Simulation summary

| crystal | symmetry | case | theory | remark | result | experiment |
|---|---|---|---|---|---|---|
| Na2PbP4O12 | P4/nbm | - | r2SCAN | - | density 3.85 g/cm³; energy above competing phases 1 meV/atom; cohesive energy 5.07 eV/atom | - |
| CoScF6 | P-1 | - | r2SCAN+U | - | magnetic moment 0.00 μB per atom | - |
| Lu3O3(BO3) | Cmc21 | - | PBE | - | density 8.62 g/cm³; cohesive energy 6.94 eV/atom | - |
| kesterite-type Cu2MnSnSe4 | - | - | r2SCAN | - | magnetic moment 0.00 μB per atom | - |
| YHf2Ir3 | P4/mmm | - | r2SCAN | - | volume 18.4 Å³ per atom | - |
| BaC2O5 | C2/c | - | r2SCAN | - | volume 15.1 Å³ per atom | - |
| VOF | Pmn21 | - | r2SCAN+U+rVV10 | - | calculated band gap 0.65 eV | - |
| RbAuCl3 | I4/mmm | - | r2SCAN+D3 | - | volume 28.3 Å³ per atom | - |
| NaCuCl3 | Pnma | - | r2SCAN | - | largest atomic moment 0.50 μB; magnetisation 0.00 T; lead of parallel spins over the best other order -78 meV per magnetic atom | - |
| Pb3O4 | C2/m | - | r2SCAN | - | volume 17.4 Å³ per atom | Pb3O4 (Pbam): volume = 18.19 Å³/atom (200 K, diffraction) |
| Pa2O4S | R-3m | gap: HSE06, wavelength: 589, thickness: 500 | r2SCAN with independent particles and HSE06's gap, at long wavelengths | - | long-wave refractive index by independent particles 2.82; long-wave birefringence by independent particles 0.023 | - |
| Tl2NiMnCl6 | P4/mmm | - | r2SCAN+U+rVV10 | - | largest atomic moment 4.38 μB; magnetisation 0.00 T; lead of parallel spins over the best other order -100 meV per magnetic atom | - |
| EuPtAl | Pnma | - | r2SCAN | - | volume 20.9 Å³ per atom | - |
| Cs2S | P42/mnm | - | r2SCAN+rVV10 | - | formation energy -1.12 eV per atom | Cs2S (Pnma): formation enthalpy = -339 kJ/mol, or -1.17 eV/atom (298 K) |
| CoCl3 | R-3 | - | r2SCAN+U | - | volume 21.4 Å³ per atom | - |
| Zn3FeAlO6 | R3m | - | r2SCAN+U | - | formation energy -1.98 eV per atom | - |
| IrPt2B2 | P63/mmc | - | r2SCAN | - | volume 12.1 Å³ per atom | - |
| Mn3Ni2Si | Fd-3m | - | r2SCAN | - | density 6.77 g/cm³; energy above competing phases -43 meV/atom; cohesive energy 4.35 eV/atom; states at Fermi level 0.53 per eV per atom | - |
| Ba3SnRe2O9 | P4/mmm | - | r2SCAN | - | density 8.58 g/cm³; cohesive energy 5.68 eV/atom | - |
| Np2MoO7 | Cmcm | - | r2SCAN | the magnetic order is undecided | largest atomic moment 2.67 μB; magnetisation 0.45 T | - |
| CsCrF4 | Cmcm | - | r2SCAN+U | - | formation energy -3.06 eV per atom | - |
| SrTi(BO3)2 | P-31c | - | r2SCAN | - | magnetic moment 0.00 μB per atom | - |
| CsTcCl5 | Pmmn | - | r2SCAN+rVV10 | - | largest atomic moment 1.94 μB; magnetisation 0.00 T; lead of parallel spins over the best other order -14 meV per magnetic atom | - |
| TlLaO2 | R-3m | start: r²SCAN | G0W0@r2SCAN | - | least direct gap by G0W0 from r2SCAN 2.82 eV; excess of the least direct gap over the band gap by G0W0 from r2SCAN 0.11 eV | - |